Computed values

Calculations on NaVP2S6 in P2/c with r2SCAN yield a calculated band gap of 0.89 eV.
Calculations on BaRh3O6 in Cmcm with PBEsol, fully quasi-harmonic yield a mean linear thermal expansion at 300 K in the full quasi-harmonic approximation by PBEsol of 6.1 10⁻⁶/K.
With r2SCAN, we obtain for Cu2ZnTcO6 in P-1 a volume of 11.4 Å³ per atom.
When BiCuW2O8 (P-1) is measured, the smallest direct gap is 1.95 eV (triclinic, powder, UV-vis absorption). With HSE06, we obtain for BiCuW2O8 in P-1 a calculated least direct gap of 2.61 eV, a calculated band gap with spin-orbit coupling of 1.92 eV, a density of 7.88 g/cm³ and an energy above competing phases of 17 meV/atom.
With r2SCAN, we obtain for TiCu2Zn in No. 225 a volume of 13.1 Å³ per atom.
With r2SCAN+U, we obtain for BaFeSiO4 in No. 6 a density of 4.51 g/cm³ and an energy above competing phases of 51 meV/atom.
With PBE, we obtain for Na2Gd6C3F8 in No. 164 a formation energy of -2.40 eV per atom.
Calculations on NaMnTiF6 in No. 163 with r2SCAN yield a density of 3.30 g/cm³, an energy above competing phases of 40 meV/atom and a cohesive energy of 4.82 eV/atom.
Calculations on LiCuTe in No. 186 with HSE06 yield a calculated band gap of 1.95 eV.
Calculations on NbGaSi in No. 153 with r2SCAN yield a density of 6.77 g/cm³, an energy above competing phases of 136 meV/atom, a cohesive energy of 4.98 eV/atom and a states at Fermi level of 0.43 per eV per atom.
Calculations on LuRu2P2 in No. 139 with r2SCAN yield a bulk modulus of 190 GPa.
Calculations on Cs3Mo2Br3Cl6 in No. 160 with r2SCAN+U+rVV10 yield a density of 4.04 g/cm³ and an energy above competing phases of 15 meV/atom.
With r2SCAN+rVV10, we obtain for CsAl2F7 in No. 175 a shear modulus of 32 GPa and a Young's modulus of 79 GPa.
Calculations on Li3As in Fm-3m with r2SCANh yield a magnetic moment of 0.00 μB per atom.
With r2SCAN, we obtain for LiNi4CuSi2 in No. 123 a formation energy of -0.41 eV per atom.
With PBE, we obtain for Li3Ce2Hg9 in No. 115 a density of 10.94 g/cm³, an energy above competing phases of 39 meV/atom, a cohesive energy of 1.40 eV/atom and a states at Fermi level of 1.09 per eV per atom.